PET-MAD-S 1.6+D3(BJ) (machine-learned potential) predicts that Ba2TeH2 in P-3m1 (at p = 8 GPa) has a volume of 24.4 Å³ per atom.
mBEEF gives Ag3TaS2Te2 in C2 a hole mass (harmonic mean over directions) of 0.778 m_e.
OFR2 predicts that 10H-silicon carbide in P3m1 (at p = 12 GPa) has a volume of 9.9 Å³ per atom. As measured, SiC (P3m1) at ambient pressure has a volume of 10.34 Å³/atom (diffraction).
PET-OMat-S+D3(BJ) (machine-learned potential) gives PdRb2H6 in Fm-3m a bulk modulus of 16 GPa.
r2SCAN+rVV10 gives Ga2CrSe4 in P-3m1 (keeping the CrGa2S4 lattice) a net moment of 0.53 μB per atom.
DFT (LDA) predicts that AlY2Si2 in Immm (+1% (001) biaxial strain, out-of-plane dimension fixed) has a theoretical band gap of 0.00 eV.
DFT-PBEsol predicts that SbInSe3 in P21/m (keeping the SbInS3 lattice) (remark: without LO-TO splitting) has a top optical phonon of 212 cm⁻¹.
DFT-HSE06 gives Ni3Rh in I4/mmm (remark: doubtful: the cell isn't fully relaxed) a theoretical band gap of 0.00 eV.
SevenNet-0 (machine-learned potential) predicts that Zn3AgKS3O in Cm (remark: doubtful: the cell is unstable against strain in DFT) has a bulk modulus of 40 GPa.
DFT-PBEsol predicts that Ir2TiCa in P4/mmm has a resistivity times mean free path, ρλ (in the basal plane) of 14.61 10⁻¹⁶ Ω m², a resistivity times mean free path, ρλ (along c) of 9.432 10⁻¹⁶ Ω m², a Poisson's ratio (Hill average) of 0.297, a longitudinal speed of sound in a polycrystal of 4.540 km/s, a transverse speed of sound in a polycrystal of 2.437 km/s and an elastic Debye temperature of 317.0 K.
DFT-HSE06 gives MoWPt8 in P4/m a theoretical band gap of 0.00 eV.
DFT-PBEsol predicts that ordered InP0.2As0.4Sb0.4 in C2/m (remark: without LO-TO splitting) has a top optical phonon of 227 cm⁻¹.
DFT-r2SCAN predicts that PbIrScMg in F-43m has an energy of formation of -0.37 eV per atom.
DFT-r2SCAN predicts that BiTlLi2O4 in I-42m has a volume of 13.1 Å³ per atom.
PBEsol+SOC predicts that FeYOSe2 in C2/m has a density of states within about 0.4 eV of the Fermi level of 0.739 states/eV per atom, a largest spin moment on one atom of 1.466 μB and a largest orbital moment on one atom, in size of 0.140 μB.
DFT-HSE06 predicts that Cd3BeTe4 in Amm2 has a volume of 31.8 Å³ per atom.
SevenNet-0+D3(BJ) (machine-learned potential) predicts that NbZr2ScO8 in I-4 has an elastic constant C11 of 343.4 GPa, an elastic constant C12 of 136.1 GPa, an elastic constant C13 of 87.29 GPa, an elastic constant C33 of 283.6 GPa and an elastic constant C44 of 24.35 GPa.
DFT-r2SCAN predicts that Ga3AuBa in I4mm has a volume of 22.6 Å³ per atom.
DFT-r2SCAN gives Al2RuNb in P4/mmm a density of 6.871 g/cm³, a mean distance to the nearest neighbour of 2.620 Å, a lattice constant a of 2.973 Å, a lattice constant c of 6.782 Å and a mean distance from the Ru site to its 8 nearest neighbours of 2.530 Å.
DFT-HSE06 gives CdSrSi in P63/mmc a shear modulus (Hill average) of 35.52 GPa, a Young's modulus (Hill average) of 84.61 GPa, an elastic constant C11 of 121.8 GPa, an elastic constant C12 of 30.53 GPa, an elastic constant C13 of 21.57 GPa and an elastic constant C33 of 53.98 GPa.
DFT-r2SCAN gives ordered Na0.5Li0.5SnBr3 in R3 a hole mass (harmonic mean over directions) of 1.133 m_e, a shear modulus (Hill average) of 4.19 GPa, a Young's modulus (Hill average) of 10.96 GPa, an elastic constant C11 of 16.75 GPa and an elastic constant C12 of 9.90 GPa.
DFT-HSE06 predicts that Al5NiY3 in P-62m has a density of states within about 0.2 eV of the Fermi level of 0.254 states/eV per atom, a shear modulus (Hill average) of 66.67 GPa, a Young's modulus (Hill average) of 159.0 GPa, an elastic constant C11 of 160.6 GPa, an elastic constant C12 of 44.34 GPa and an elastic constant C13 of 54.93 GPa.
DFT (LDA) predicts that Ca3LaFe4C4 in I4mm has a density of states within about 0.4 eV of the Fermi level of 0.736 states/eV per atom.
rVV10 gives W4S3Se5 in P3m1 (+2.4% biaxial strain in the (0001) plane) (remark: doubtful: the gap is so narrow that the bands may be crossed or inverted) a theoretical band gap of 0.06 eV.